Benchmark for C6H6KNaO7 (P-1)

Volume: lab: 10.74 Å³/atom (diffraction) | calculated: r²SCAN+rVV10 10.18 Å³/atom